Calculated properties

At the LDA level, GaAl2N3 (space group P-3m1) shows an atomic volume of 8.5 Å³/atom.
At the r2SCAN+rVV10 level, WCoNiPdSi8 (space group R3m) shows an atomic volume of 14.1 Å³/atom.
At the r2SCAN level, fluorite-type Al2Cu (at 20 GPa) shows an atomic volume of 13.7 Å³/atom. Experimentally, Al2Cu (I4/mcm) at ambient pressure has a volume of 14.96 Å³/atom (diffraction).
According to bond-order (force field), Cd4Se3Te (space group P3m1) has an atomic volume of 29.0 Å³/atom.